Computed values

| Crystal | Symmetry | Case | Theory | Remark | Result | experiment |
|---|---|---|---|---|---|---|
| WO3 | Pm-3m | - | r2SCAN | doubtful: it includes the strain energy of another functional's geometry | formation energy -2.2 eV atom⁻¹ | formation enthalpy = -843 kJ/mol (ReO3 type) |
| PbGeSe<sub>4</sub> | Cmmm, #65 | - | SevenNet-0 (machine-learned potential) | - | formation energy 0.0 eV atom⁻¹ | - |
| 8H-ZnS | P6<sub>3</sub>mc, #186 | under an applied pressure of 2 GPa | PBEsol | - | atomic volume 19 Å³ per atom | ZnS (8-layer polytype, P63mc) at ambient pressure: volume = 19.71 Å³/atom (diffraction) |
| ordered Mg<sub>0.25</sub>Zn<sub>0.75</sub>O | Amm2, #38 | under uniaxial strain of +2% in the [100] direction | PET-OMAD-S (machine-learned potential) | - | energy difference ΔE with respect to the unstrained lattice 1.845 meV atom⁻¹; uniaxial normal stress (compression negative) 2.414 GPa | - |
| Co6Cu | R-3m | -2% biaxial strain in the (0001) plane | CHGNet 0.3.0 (machine-learned potential) | - | energy difference ΔE with respect to the unstrained lattice 8.124 meV atom⁻¹; mean in-plane stress (negative in compression) -5.956 GPa | - |
| Ni₂AsBr | P4̄m2 | +3.6% uniaxial strain along [100] | PBEsol | - | atomic volume 18 Å³ per atom | - |
| ScGe2SbTe5 | P3m1 | -1.6% biaxial strain in the (0001) plane | rVV10 | - | calculated minimum direct band gap 0.479 eV | - |
| delta-MoN | P6<sub>3</sub>mc, #186 | (0001) plane strained biaxially by +2% | PBEsol | - | perpendicular strain ε<sub>⊥</sub> along the (0001) normal -1.226 % | - |
| FeAs2 | Pnnm | - | r2SCAN | - | bulk modulus K 150 GPa | - |
| InSc<sub>3</sub>O<sub>6</sub> | R3, #146 | - | SevenNet-0 (machine-learned potential) | - | minimum optical phonon frequency ω<sub>min</sub> at the Γ point (imaginary modes negative) 151.4 1/cm | - |
| Mg4SnSiO8 | F-43m | - | LDA | doubtful: it includes the strain energy of another functional's geometry | formation energy -2.8 eV atom⁻¹ | - |
| LiNaTa<sub>2</sub>O<sub>6</sub> | R3, #146 | - | PBE | - | average electron effective mass 0.81 m_0 | - |
| ordered Al<sub>0.5</sub>Ga<sub>1.5</sub>O<sub>3</sub> | R3, #146 | - | r2SCAN | - | atomic volume 9 Å³ per atom | - |
| Bi5Sb3 | R3m | at 1.5 GPa | r2SCAN | - | volumetric strain -4.467 % | - |
| beta-SiBr<sub>4</sub> | - | (100) plane strained biaxially by +1% | HSE06@PBE | - | calculated band gap E<sub>g</sub> 5.3 eV | - |
| PbSnSb<sub>2</sub> | R3m, #160 | - | MACE-MPA-0 (machine-learned potential) | without LO-TO splitting | highest optical phonon frequency at Γ 108 1/cm | - |
| VNbO4 | I-4m2 | spins alternating (101) planes | PBE | doubtful: it includes the strain energy of another functional's geometry | total energy referenced to the ferromagnetically initialised calculation 94.56 meV per V atom | - |
| monoclinic GeBiSbTe₄ | P2 | - | PBE | - | atomic volume 34 Å³ per atom | - |
| epsilon-InSe | P-6m2 | -2.4% biaxial strain in the (0001) plane, other dimensions held | HSE06@PBE | - | calculated band gap E<sub>g</sub> 1.3 eV | unstrained InSe (P-6m2): band gap = 1.31 eV (4 K, near-band-edge photoluminescence peak) |
| Na<sub>3</sub>TaS<sub>4</sub> | P-43m, #215 | - | PBEsol | - | lattice parameter along the a axis 6.868 Å; density 1.938 g/cm^3; average nearest-neighbor distance 2.480 Å | - |
| SnSi<sub>6</sub>C<sub>7</sub> | R3m, #160 | - | GFN1-xTB (tight binding) | - | hole effective mass m<sub>h</sub>* harmonically averaged over directions 1.221 m_0 | - |
| LaMn<sub>2</sub>Ge<sub>2</sub> | I4/mmm, #139 | - | TPSS | - | magnetization M 0.8 Bohr magnetons per atom | net moment = 0.624 μB/atom (roughly, the net moment of a noncollinear order, at 10 K, by SQUID magnetometry, on a single crystal) |
| SnGe<sub>3</sub>Si<sub>2</sub>N<sub>8</sub> | Pm, #6 | (001) biaxial strain, ε<sub>∥</sub> = +3%, ε<sub>⊥</sub> = 0 | HSE06@PBE | - | calculated band gap E<sub>g</sub> 3.0 eV | - |
| rhombohedral WS<sub>2</sub> | - | under uniaxial strain of +1.6% in the [11-20] direction | optB88-vdW | - | atomic volume 19 Å³ per atom | unstrained WS2 (R3m): volume = 17.74 Å³/atom (diffraction) |
| MnFePd<sub>3</sub>Co<sub>3</sub> | P2/m, #10 | (010) plane strained biaxially by +4.5% | PBEsol | - | density of electronic states g(E) within roughly 0.2 eV on either side of the Fermi level 0.922 states/eV per atom; spin polarization near the Fermi level -56.55 %; largest atomic spin magnetic moment 3.387 μB; energy difference ΔE with respect to the unstrained lattice 22.81 meV atom⁻¹; mean in-plane stress (negative in compression) 5.272 GPa | - |
| Ga<sub>3</sub>AsP<sub>2</sub>O<sub>12</sub> | C2, #5 | (100) biaxial strain, ε<sub>∥</sub> = +1.6%, ε<sub>⊥</sub> = 0 | HSE06@PBE | - | calculated band gap E<sub>g</sub> 5.9 eV | - |
| Sc4Co7Ge6 | Im-3m | +1.6% uniaxial strain along [111] | rev-vdW-DF2 | - | density of electronic states g(E) within roughly 0.4 eV on either side of the Fermi level 0.584 states/eV per atom | - |
| hcp Cs | - | - | PBEsol | - | density 2.034 g/cm^3; average nearest-neighbor distance 5.341 Å; lattice parameter along the a axis 5.341 Å; lattice parameter c 8.784 Å; smallest separation between any cesium atom and another atom 5.341 Å | Cs (Im-3m): density = 1.9 g/cm³ |
| AgIn2 | R-3m | - | PBE | - | atomic volume 24 Å³ per atom | AgIn2 (I4/mcm): volume = 22.17 Å³/atom (diffraction) |
| vacancy-ordered double perovskite Cs<sub>2</sub>TeCl<sub>6</sub> | - | (001) plane strained biaxially by -2% | LDA | doubtful | hole effective mass m<sub>h</sub>* harmonically averaged over directions 1.906 m_0 | - |
| WIr<sub>3</sub> | Pm-3m, #221 | - | MS2 | - | density of electronic states g(E) within roughly 0.2 eV on either side of the Fermi level 0.666 states/eV per atom; average band velocity magnitude at E<sub>F</sub> 4.811 10⁵ m/s | - |
| Cd<sub>2</sub>Sn<sub>2</sub>SSe<sub>3</sub> | R3m, #160 | (10-10) biaxial strain, ε<sub>∥</sub> = +2%, ε<sub>⊥</sub> = 0 | LDA | - | calculated band gap E<sub>g</sub> 0.0 eV | - |